| Formula | Symmetry | Case | Theory | Remark | Result | observed |
|---|---|---|---|---|---|---|
| potassium fluoride | Fm-3m | - | HSE06 | - | calculated direct gap E_g,dir 8.083 eV | band gap 11.0 eV (NaCl structure, approximate value) |
| Ge1 Si2 | Imma | [010] axis strained by +1%, remaining dimensions unchanged | HSE06 | - | calculated direct gap E_g,dir 1.507 eV | - |
| cesium potassium silver oxide Cs3KAg4O4 | P1 | - | evGW@r2SCAN | - | calculated direct gap E_g,dir 3.320 eV | - |
| Cu2InGaTe4 | I-4 | - | evGW0@r2SCAN | - | calculated direct gap E_g,dir 1.604 eV | Cu2InGaTe4 (alloy, I-42d): band gap 1.27 eV (film, optical absorption) |
| As1 Cl1 Hg3 I2 | Pm | - | PBEsol+SOC | - | calculated direct gap E_g,dir 0.290 eV | - |
| As2 Bi4 S1 Se3 | Cm | - | HSE06 | - | calculated direct gap E_g,dir 0.666 eV | - |
| As2 Mg2 P1 Sb1 Si2 | C2 | biaxially strained by +3% in the (001) plane, cell otherwise fixed | DD-RSH-CAM | - | calculated direct gap E_g,dir 1.548 eV | - |
| strontium magnesium hydride SrMg2H6 | P-31m | -2.25% equibiaxial strain in (11-20) | HSE06 | - | calculated direct gap E_g,dir 4.010 eV; energy relative to the unstrained structure 2.889 meV per atom; mean in-plane stress σ_∥ (positive = tensile) -1.619 GPa | - |
| Ag1 Al2 I1 O3 | Cm | - | HSE06 | doubtful | calculated direct gap E_g,dir 0.297 eV | - |
| Au2 Cd1 Se2 Si1 Te2 | C2 | - | HSE06 | - | calculated direct gap E_g,dir 1.368 eV | - |
| orthorhombic tungstia | Pbcn | under uniaxial strain of -1% in the [100] direction | HSE06 | - | calculated direct gap E_g,dir 2.689 eV; energy relative to the unstrained structure -0.580 meV per atom; uniaxial stress (+ tensile, − compressive) 1.232 GPa | unstrained WO3 (P21/c): smallest direct gap 3.5 eV (direct optical gap, photoelectrochemical) |
| Ca2ZnO3 | Immm | on the lattice of Sr2ZnO3 | r2SCAN0 | - | calculated direct gap E_g,dir 4.035 eV | - |
| wolframite InTaO4 | P2/c | - | r2SCAN | - | calculated direct gap E_g,dir 4.449 eV | - |
| CaSnO3 | Imma | - | DD-RSH-CAM | - | calculated direct gap E_g,dir 5.157 eV | - |
| P1 Sb1 Si1 Zn1 | I212121 | - | ωB97X | - | calculated direct gap E_g,dir 5.182 eV | - |
| copper indium gallium oxide Cu2InGaO4 | P-6m2 | - | HISS | - | calculated direct gap E_g,dir 3.887 eV | - |